| Compound | Space group | Case | Theory | Remark | Volume [Å3/atom] | experiment |
|---|---|---|---|---|---|---|
| monoclinic TaNb₃As₂P₂ | Cm | (001) in-plane biaxial strain of -1.2% | HSE03+SOC | - | 16.2 | - |
| rhombohedral Ca₂Co₃Pt | R3̄m | - | MACE-MPA-0 (machine-learned potential) | - | 16.5 | - |
| cubic cadmium(II) selenide | F4̄3m | - | LAK | - | 30.4 | CdSe (P63mc): volume = 28.05 Å³/atom (diffraction) |
| hexagonal gallium monosulfide | - | [112̄0] axis strained uniaxially by +2% | HSE06+D3 | - | 22.2 | unstrained GaS (P63/mmc): volume = 21.57 Å³/atom (diffraction) |
| wolframite-type nickel(II) molybdate | - | (001) in-plane biaxial strain of -1% | r2SCAN+rVV10 | not the ground state | 10.2 | - |
| 1T-titanium disulphide | P3̄m1 | - | GFN1-xTB (tight binding) | doubtful: it relaxed to a cell whose proportions differ from the given one's by over 8% | 17.3 | volume = 18.96 Å³/atom (diffraction) |
| tetragonal Cs₂SeCl₄Br₂ | I4/mmm | (001) in-plane biaxial strain of +1.5% | GGA-PBEsol | - | 31.8 | - |
| rhombohedral Ba₂CoGa | R3m | - | LDA | - | 31.3 | - |
| Mn2CoZn | P4mm | - | GGA-PBEsol | doubtful | 11.4 | - |
| monoclinic Nb₄VCrC₂N₄ | Cm | (100) in-plane biaxial strain of -3% | HSE | - | 9.6 | - |
| trigonal GeSi₃ | P3̄m1 | - | r²SCAN | - | 20.7 | - |
| rhombohedral Pb₃Hg₂Se₅ | R3m | - | r2SCAN+rVV10 | - | 34.3 | - |
| zinc-blende magnesium selenide | F4̄3m | (111) in-plane biaxial strain of +1.5% | PBEsol+D3 | - | 26.4 | - |
| tetragonal ZrOSe | P4/nmm | - | LAK | - | 15.5 | - |
| rhombohedral carbon bisulfide | R3̄c | - | PET-OMAD-S+D3(BJ) (machine-learned potential) | - | 23.2 | - |
| ZnSiN2 | P3m1 | at 12 GPa | PET-MAD-S 1.6 (machine-learned potential) | - | 9.9 | - |
| trigonal AcHgO₆I | P312 | (0001) in-plane biaxial strain of -3% | MACE-MPA-0 (machine-learned potential) | - | 15.8 | - |
| hexagonal ZrPd₂Zn | P6₃/mmc | - | GAM | - | 17.9 | - |
| cubic Rb₂PbZnF₆ | Fm3̄m | - | PET-MAD-S 1.6+D3(BJ) (machine-learned potential) | - | 17.2 | - |
| stannite Cu₂HgGeS₄ | I4̄2m | - | PET-MAD-S 1.6 (machine-learned potential) | - | 19.9 | volume = 19.84 Å³/atom (diffraction) |
| AlBP2 | P-4m2 | -0.5% uniaxial strain along [110] | r²SCAN | - | 15.8 | - |
| rhombohedral InGaPAs | R3m | - | MS-B86bl | - | 24.8 | - |
| cubic K₂HfWO₆ | Fm3̄m | - | TPSSh | - | 13.0 | - |
| triclinic CaMg₂Al₂Se₆ | P1 | - | r²SCAN | - | 28.1 | - |
| La2Zn2GeSn | Amm2 | - | HSE12s | - | 25.0 | - |
| 1T-titanium(IV) telluride | P3̄m1 | - | vdW-DF2 | - | 31.4 | volume = 26.76 Å³/atom (diffraction) |
| Hf2H4Se3S | Cm | - | HSE06+D3(BJ) | - | 19.4 | - |
| tetragonal Hf₄SiP | I422 | - | r2SCAN+D3(BJ) | - | 17.8 | - |
| B-ditantalum pentoxide | - | - | r2SCAN+D3(BJ)-ATM | - | 11.9 | Ta2O5 (Pmmm): volume = 12.73 Å³/atom (diffraction) |
| tetragonal Ni₆Ga₄AlSn | I4/mmm | - | r²SCAN | - | 12.5 | - |
| PdSnS3 | C2/m | - | rVV10 | - | 24.0 | - |
| tetragonal Mg₃NbIr₄ | P4/mmm | - | LAK | - | 15.3 | - |